DFT results

## ordered In<sub>0.4</sub>Ga<sub>0.6</sub>As (space group #160)
GGA-PBEsol results
remark: without LO-TO splitting
highest optical phonon frequency at Γ: 261 1/cm
expt.: In0.4Ga0.6As (alloy, F-43m): highest zone-centre phonon 260 cm⁻¹ (far-infrared reflectivity)

## tetragonal TiBaO<sub>3</sub>
GGA-PBEsol results
remark: doubtful
shortest O–neighbor distance in the first coordination shell: 1.851 Å

## Ta4NbN5 (space group P-6m2)
GGA-PBEsol results
N(E) within ~0.2 eV of E<sub>F</sub>: 0.047 states/eV per atom

## NbBiBa<sub>2</sub>O<sub>6</sub> (space group #87)
r²SCAN results
V/N: 15.8 Å^3/atom

## Sn<sub>2</sub>Au<sub>3</sub>Co<sub>3</sub> (space group #160)
WC results
N(E) within ~0.2 eV of E<sub>F</sub>: 0.839 states/eV per atom
DOS spin polarization near E<sub>F</sub>: -48.46 %
max. atomic spin moment m<sub>s</sub>: 1.558 μB

## orthorhombic perovskite PbBaO<sub>3</sub>, +1% uniaxial strain along [100], other dimensions held
PET-OMAD-S (machine-learned potential) results
lowest Γ-point phonon frequency excluding acoustic modes (imaginary reported as negative): 60.00 1/cm

## purple plague (AuAl2) (space group Fm-3m), -0.5% uniaxial strain along [111]
EAM (force field) results
total energy per atom referenced to zero strain: -0.216 meV/atom
uniaxial tensile stress (negative in compression): 0.705 GPa

## anti-CdI2-type Ag<sub>2</sub>O
r²SCAN results
DOS(E<sub>F</sub>): 0.623 states/eV per atom
mean Fermi velocity ⟨v<sub>F</sub>⟩: 3.748 10⁵ m/s

## MoNbZrN<sub>3</sub> (space group #11), +2% uniaxial strain along [001]
RPBE results
theoretical VBM–CBM gap: 0.00 eV

## Al<sub>2</sub>GeSiO<sub>7</sub> (space group #8)
HSE06@PBE results
theoretical VBM–CBM gap: 5.58 eV

## AlAg (space group #187), +0.8% biaxial strain in the (0001) plane
GGA-PBEsol results
V/N: 16.4 Å^3/atom
expt.: unstrained AlAg (R-3m): volume 17.18 Å³/atom (diffraction)

## Sb2SSeTe (space group R3m)
PBE+D3(BJ) results
cell length a: 4.058 Å
unit-cell parameter c: 28.23 Å
density ρ: 5.965 g/cm³
average nearest-neighbor distance: 2.870 Å

## rutile GeO<sub>2</sub>
GW (G₀W₀@PBE) results
theoretical VBM–CBM gap: 3.31 eV
expt.: band gap 4.68 eV (rutile)

## ClF3 (space group Cmc21)
LDA results
V/N: 12.8 Å^3/atom
expt.: ClF3 (P21/c): volume 16.09 Å³/atom (diffraction)

## ordered Cd<sub>0.5</sub>Zn<sub>0.5</sub>Te (space group #156)
PET-MAD-S 1.6 (machine-learned potential) results
lowest Γ-point phonon frequency excluding acoustic modes (imaginary reported as negative): 32.84 1/cm

## SnVSe<sub>4</sub>, two-dimensional structure, +0.75% biaxial strain in its plane
optB86b-vdW results
N(E) within ~0.2 eV of E<sub>F</sub>: 0.503 states/eV per atom
DOS spin polarization near E<sub>F</sub>: 58.29 %
max. atomic spin moment m<sub>s</sub>: 0.939 μB

## ordered PtS<sub>0.5</sub>Se<sub>1.5</sub> (space group #2)
PBE+D3(BJ) results
density ρ: 9.491 g/cm³
average nearest-neighbor distance: 2.462 Å
cell length a: 4.807 Å
lattice parameter b: 6.446 Å
unit-cell parameter c: 7.444 Å

## zinc blende GaAs (space group #216)
MS2 results
Poisson's ratio ν<sub>H</sub> in the Hill approximation: 0.250
empirical Vickers hardness estimate: 6.733 GPa
longitudinal wave velocity of the polycrystalline aggregate: 5.059 km/s
v<sub>t</sub> (polycrystal): 2.921 km/s
Θ<sub>D</sub> (elastic): 339.6 K
expt.: Poisson's ratio 0.25, Knoop hardness 750 kgf/mm² (300 K), longitudinal speed of sound 5.24 km/s, transverse speed of sound 3.35 km/s (single crystal, 300 K, piezoelectrically active shear mode), Debye temperature 344 K (0 K)

## ordered Mg<sub>0.5</sub>Zn<sub>0.5</sub>O (space group #160), at 4 GPa
GGA-PBEsol results
cell length a: 3.205 Å
unit-cell parameter c: 15.55 Å
density ρ: 4.382 g/cm³
average nearest-neighbor distance: 1.951 Å
shortest Mg–neighbor distance in the first coordination shell: 1.946 Å
distance from Mg to its farthest first-shell neighbor: 1.957 Å

## ordered Mg<sub>0.75</sub>Zn<sub>0.25</sub>O (space group #65)
GGA-PBEsol results
V/N: 9.4 Å^3/atom

## rutile TiO2 (space group P42/mnm), at 4.5 GPa
GGA-PBE results
directionally averaged hole effective mass (harmonic mean): 2.775 m_e
expt.: TiO2 (anatase, I41/amd) at ambient pressure: hole mass 0.8 m_e

## GaFeO<sub>2</sub>I<sub>2</sub>, two-dimensional structure
GGA-PBEsol results
average nearest-neighbor distance: 2.199 Å
separation of the outermost nuclei along the surface normal: 5.763 Å
cell length a: 3.599 Å
lattice parameter b: 3.725 Å
mean I-site bond distance (CN = 2): 2.711 Å

## FeNaO<sub>2</sub> (space group #12), -1% biaxial strain in the (001) plane
GGA-PBEsol results
V/N: 10.2 Å^3/atom
expt.: unstrained FeNaO2 (Pna21): volume 13.60 Å³/atom (diffraction)

## SnGaMn<sub>6</sub> (space group #187), spins ferromagnetic
GGA-PBEsol results
remark: doubtful
net magnetization: 1.08 μ_B/atom